First-principles data

Cu2LaZn2 (#139) by DFT (r2SCAN) => V/N 18.1 A^3/atom
Ca2CoNb2O8 (#15) by r2SCAN+U => V/N 12.2 A^3/atom
BRuTa (#51) by DFT (r2SCAN) => V/N 12.1 A^3/atom
Ac4Tc6O19 (I23) by DFT (r2SCAN) => V/N 13.3 A^3/atom
CoSbZn (#216) by DFT (r2SCAN) => V/N 16.6 A^3/atom
CsSe2Th (#194) by r2SCAN+rVV10 => V/N 33.1 A^3/atom
CaGa6Ni4 (#187) by DFT (r2SCAN) => V/N 14.7 A^3/atom
CoLa2O12Sr2W2 (#166) by r2SCAN+U => V/N 12.7 A^3/atom
C6H7NO3 (#11) by r2SCAN+rVV10 => V/N 8.9 A^3/atom [expt.: volume 9.54 Å³/atom (200 K, diffraction)]
CoRh3Sb4 (#6) by DFT (r2SCAN) => V/N 18.6 A^3/atom
Pd8Sb3 (#167) by DFT (r2SCAN) => V/N 16.7 A^3/atom [expt.: volume 16.37 Å³/atom (diffraction)]
Y3CuS (Pnma) by DFT (r2SCAN) => V/N 24.4 A^3/atom
Au2Cs8S3 (#65) by r2SCAN+rVV10 => V/N 44.3 A^3/atom
Pt2IrO6 (C2/m) by r2SCAN+rVV10 => V/N 11.7 A^3/atom
Br4CeCl2K2 (#12) by r2SCAN+rVV10 => V/N 32.6 A^3/atom
Si3Sr4Zn (#25) by DFT (r2SCAN) => V/N 28.8 A^3/atom
HfK2Se2Te (#63) by r2SCAN+rVV10 => V/N 32.8 A^3/atom
S (#20) by r2SCAN+rVV10 => V/N 24.8 A^3/atom [expt.: S (Fddd): volume 26.15 Å³/atom (293 K, diffraction)]
Ba4CuPd2 (#8) by DFT (r2SCAN) => V/N 36.1 A^3/atom
Ag2AlCa8 (#12) by DFT (r2SCAN) => V/N 33.0 A^3/atom
MgY4Zn3 (#47) by DFT (r2SCAN) => V/N 23.8 A^3/atom
Cu8Ga3 (#12) by DFT (r2SCAN) => V/N 12.2 A^3/atom
Cr5Rh6V (#71) by DFT (r2SCAN) => V/N 13.6 A^3/atom
MnRb2Se3 (#63) by r2SCAN+rVV10 => V/N 30.3 A^3/atom
Ga6Y5 (#65) by DFT (r2SCAN) => V/N 23.1 A^3/atom
BaPdSe2 (Cmcm) by r2SCAN+rVV10 => V/N 28.1 A^3/atom
Cl5K2LiSr (#36) by r2SCAN+rVV10 => V/N 26.6 A^3/atom
LaPaSe4 (P4/mmm) by r2SCAN+rVV10 => V/N 27.4 A^3/atom
GaIr5Ti4 (#123) by DFT (r2SCAN) => V/N 14.7 A^3/atom
Ra3As2S8 (P-3m1) by r2SCAN+rVV10 => V/N 27.8 A^3/atom
CuGa4Rh3 (#139) by DFT (r2SCAN) => V/N 13.6 A^3/atom
AlN2STi4 (#187) by DFT (r2SCAN) => V/N 12.6 A^3/atom